First-principles data

- CuZnTeI (space group Pmm2): DFT-PBE atomic volume 29.4 Å3/atom
- Ba5Si3 (space group I4/mcm): r2SCAN+rVV10 atomic volume 36.8 Å3/atom; vs experiment: Ba5Si3 (P4/ncc): volume 36.84 Å³/atom (298 K, diffraction)
- bismuth dioxide (space group C2/c): DFT-HSE06 calculated energy gap 2.35 eV; vs experiment: optical gap 2.0 eV (at an unstated temperature)
- lanthanum nickel iodide La2Ni2I (space group Cmcm): r2SCAN+rVV10 atomic volume 25.8 Å3/atom
- Rb2TiO3 (space group Cmce), gap: G0W0: the Bethe-Salpeter equation (on r2SCAN's bands) lowest singlet exciton binding energy from the Bethe–Salpeter equation 2.109 eV, energy of the first non-dark singlet exciton relative to the lowest singlet 0.000 meV, singlet–triplet energy gap ΔE_ST 186.9 meV
- rubidium sodium lutetium fluoride RbNa2LuF6 (space group P4_2/n): DFT-r2SCAN ΔH_f -3.52 eV atom⁻¹
- NaCuO (space group Cmcm): DFT-HSE06 calculated min. direct gap 2.61 eV, mass per unit volume 3.34 g/cc
- lanthanum silicide La4Si3 (space group I-43d): r2SCAN, quasi-harmonic to first order r²SCAN orientation-averaged coefficient of linear thermal expansion at room temperature 9.3 ppm/°C, r2SCAN average linear TEC in the range 300–1000 K 9.3 ppm/°C, thermodynamic Gruneisen parameter γ_th at room temperature from the r2SCAN meta-GGA 1.05, isochoric temperature derivative of pressure at room temperature from r2SCAN 1.42 MPa/K
- rubidium uranium tantalum oxide Rb3UTaO7 (space group Cmcm): DFT-r2SCAN total (electronic + ionic) dielectric constant 18.0
- alpha-Zn2V2O7 (space group C2/c): r2SCAN+rVV10 atomic volume 12.8 Å3/atom; vs experiment: Zn2V2O7 (C2/m): volume 12.71 Å³/atom (diffraction)
- Li2CdGeO4 (space group I-4): DFT-r2SCAN mass per unit volume 4.60 g/cc, energy relative to competing phases 43 meV per atom, cohesive energy 4.33 eV atom⁻¹
- La2SiBr2 (space group C2/m): r2SCAN+rVV10 current spin polarisation (positive for majority spin) 0.0 %, rms Fermi velocity 3.48 10⁵ m/s, smallest unscreened plasma frequency for any polarisation direction 0.46 eV, resistivity × mean free path (ρλ) 55.8 10⁻¹⁶ Ω m², best-axis ρλ product 22.5 10⁻¹⁶ Ω m², ρ_0λ along the worst transport axis 280.4 10⁻¹⁶ Ω m²